Computed values

fcc Ir was studied in DFT-LDA, where its atomic volume equals 13.8 Å³/atom. As measured, it has a volume of 14.15 Å³/atom (diffraction). ordered Si$_{0.5}$Ge$_{0.5}$O$_{2}$ (space group Cmmm) was studied in RPBE, where its atomic volume equals 9.1 Å³/atom.